HSE06@PBE predicts that HfZrS4 (hafnium zirconium sulfide) (P-3m1) (-2.4% [1-100] uniaxial strain) has a calculated band-gap energy of 1.55 eV.
DFT (PBEsol) predicts that AuSn8Sb (gold tin antimonide) (C222) (+0.75% (010) biaxial strain) has a calculated band-gap energy of 0.00 eV.
DFT (PBE) predicts that Mg6GaSb (magnesium gallium antimonide) (P-6m2) has a calculated band-gap energy of 0.00 eV.
PBE+SOC predicts that NbSnC2 (P-4m2) has a calculated band-gap energy of 0.00 eV.
HSE06@PBE predicts that PbPSe3 (P2_1/c) (keeping the SnPSe3 lattice) has a calculated band-gap energy of 2.31 eV. As measured, unstrained PbPSe3 (monoclinic, P21/c) has a band gap of 1.88 eV (indirect).
PBE0@PBE gives LiTaO3 (C2/c) (-2% biaxial strain in the (100) plane) a calculated band-gap energy of 6.71 eV. As measured, unstrained LiTaO3 (R3c) has a band gap of 4.53 eV (powder, diffuse reflectance).
rev-vdW-DF2 gives SnSiO4 (Cmmm) (+4.5% [001]/[010] shear strain) a calculated band-gap energy of 1.62 eV.
DFT (PBE) predicts that InAuSb2 (indium gold antimonide) (R3m) (keeping the InGaSb2 lattice) has a calculated band-gap energy of 0.00 eV.
PW91 predicts that CrFeB4 (chromium iron boride) (P-6m2) (-1% [1-100] uniaxial strain) has a calculated band-gap energy of 0.00 eV.
vdW-DF-C09 predicts that the Ba-Al-Pb compound Ba3Al2Pb2 (Immm) has a calculated band-gap energy of 0.00 eV.
r2SCAN meta-GGA gives wurtzite beryllium monoxide a calculated band-gap energy of 8.40 eV. Experiment gives it a band gap of 10.6 eV.
DFT (PBEsol) predicts that LaCuSi (lanthanum copper silicide) (P6_3/mmc) has a calculated band-gap energy of 0.00 eV.
r²SCAN+D3(BJ) gives AlB7P8 (Pmm2) a calculated band-gap energy of 0.00 eV.
r²SCAN+rVV10 gives Zr2Mo2C3Si (P6_3mc) a calculated band-gap energy of 0.00 eV.
HSE06 hybrid DFT predicts that a freestanding sheet of GeSSe (uniaxial ΔL/L_0 = +1.2% along the in-plane direction orthogonal to a shortest lattice vector) has a calculated band-gap energy of 0.69 eV.
GW (G0W0@PBE) predicts that InScO3 (indium scandium oxide) (P3m1) has a calculated band-gap energy of 3.35 eV.
LAK predicts that CaFeCO2 (P4/mmm) (keeping the SrFeCO2 lattice) has a calculated band-gap energy of 0.00 eV.
r2SCAN meta-GGA predicts that VTaC2 (vanadium tantalum carbide) (P4/mmm) has a calculated band-gap energy of 0.00 eV.
SCAN gives the W-Mo compound W7Mo (C2/m) (+2.4% equibiaxial strain in (001), other strain components zero) a calculated band-gap energy of 0.00 eV.
HSE06@PBE predicts that In2AlP2Sb (Imm2) (-0.75% (100) biaxial strain) has a calculated band-gap energy of 1.08 eV.
GW (G0W0@PBE) gives WMoSe4 (tungsten molybdenum selenide) (P-6m2) (+3% (0001) biaxial strain) (remark: doubtful) a calculated band-gap energy of 0.90 eV. Measurements on Mo0.5W0.5Se2 (monolayer, P63/mmc) find an optical gap of 1.65 eV (monolayer, 12 K, photoluminescence).
RPBE gives Ni4GeSi3 (R3) (-0.5% (11-20) biaxial strain) a calculated band-gap energy of 0.00 eV.
PBE+D3(BJ) gives SnPtS4 (tin platinum sulfide) (P2/m) a calculated band-gap energy of 0.71 eV.
GW (G0W0@PBE) gives zinc-blende GaP (F-43m) a calculated band-gap energy of 2.11 eV. In experiments on GaP (F-43m), the band gap is 2.2 eV (p-type).